First-principles data

the calcium hydride fluoride (110) surface (F-43m, cubic) (5.8 Å thick film) was studied in PBEsol, where its calculated band gap Eg equals 3.75 eV.
NaLiTaNbO6 (R3) was studied in GW (G0W0@PBE), where its calculated band gap Eg equals 4.70 eV.
Within HSE06@PBE, the (010) surface of CsInTe3 (P21/c) (6.6 Å film) is found to have a calculated band gap Eg of 2.42 eV.
CdI2-type hafnium disulfide was studied in PBE0@PBE, where its calculated band gap Eg equals 2.61 eV. Measurements on it find a band gap of 1.96 eV.
Within PBE, the TiNbN2 (11-20) surface (P3m1, trigonal) (6.4 Å thick film) is found to have a calculated band gap Eg of 0.00 eV.
the lithium metaborate (010) surface (P21/c, monoclinic) (4.4 Å thick film) was studied in HSE06@PBE (remark: doubtful: the cell's symmetry or starting geometry may have kept it from a lower structure), where its calculated band gap Eg equals 7.07 eV. In the lab, bulk LiBO2 (P21/c) shows an optical gap of 7.56 eV (vacuum-UV transmission cutoff).
the tin dioxide (100) surface (I4/m, tetragonal) (16.2 Å thick film) was studied in PBE+D3, where its calculated band gap Eg equals 0.58 eV. Experimentally, bulk SnO2 (P42/mnm) has a band gap of 3.5 eV (approximate).
Within HSE06@PBE, a slab model of the (010) surface of Ga2AlNP2 (ca. 7 Å thick, in the ordered crystal's own setting) is found to have a calculated band gap Eg of 2.55 eV.
The (100) surface of WMoSi4 (Cmmm) (6.8 Å film) was studied in PBEsol, where its calculated band gap Eg equals 0.00 eV.
Within PBEsol, the (100) surface of GaAl2N2As (I-4m2) (10.1 Å film) is found to have a calculated band gap Eg of 0.00 eV.
La2AuCuSe4 (Pma2) was studied in HSE06, where its calculated band gap Eg equals 1.73 eV.
Within HSEsol, ordered W0.5Mo0.5Se1.5Te0.5 (Pmn21, orthorhombic) is found to have a calculated band gap Eg of 1.12 eV.